Ba3CrO5 (I4/mcm): calculated and measured properties

### Lattice constant a
| source | value | notes |
|---|---|---|
| DFT-r2SCAN | 7.284 Å | calculated |
| PBE+U | 7.354 Å | calculated |
| expt. | 7.303 Å | Guinier powder XRD |

### Lattice constant c
| source | value | notes |
|---|---|---|
| DFT-r2SCAN | 11.72 Å | calculated |
| PBE+U | 11.82 Å | calculated |
| expt. | 11.67 Å | Guinier powder XRD |